Task: estimate the GGA-PBEsol result for a free-standing 2D crystal of ZrHf<sub>2</sub>Se<sub>6</sub> (biaxial in-plane strain ε = +3%).
Answer: electron affinity 5.02 eV

Q: What does r²SCAN give for ordered Ge<sub>0.3125</sub>Si<sub>0.6875</sub> (space group Pm, no. 6) (+2% (010) biaxial strain)?
A: The strain energy is 10.75 meV atom⁻¹ and the mean in-plane stress (negative in compression) is 4.058 GPa.

Task: estimate the GLLB-SC result for Tl<sub>3</sub>NSe<sub>3</sub> (space group R3m, no. 160).
Answer: hole conductivity effective mass (directional harmonic mean) 0.689 mₑ

When unstrained LaOBiS2 (tetragonal layered, CeOBiS2 type, P4/nmm) is measured, the band gap is 1.0 eV (powder, diffuse reflectance).
Task: estimate the LDA (VWN) result for tetragonal LaOBiS<sub>2</sub> (+1.5% axial strain in the [110] direction).
Answer: computed VBM–CBM gap 0.74 eV